Calculated properties

BiSeI (space group P21/m), sheet, 1 layer
functional: TASK
CBM depth below vacuum: 3.9 eV
expt.: BiSeI (Pnma): electron affinity 4.1 eV (film, UPS ionisation energy minus the measured optical gap)

CuCd2InS4 (space group #121), (100) surface plane, 14.1 Å thick
functional: HSE06 hybrid DFT
CBM depth below vacuum: 3.9 eV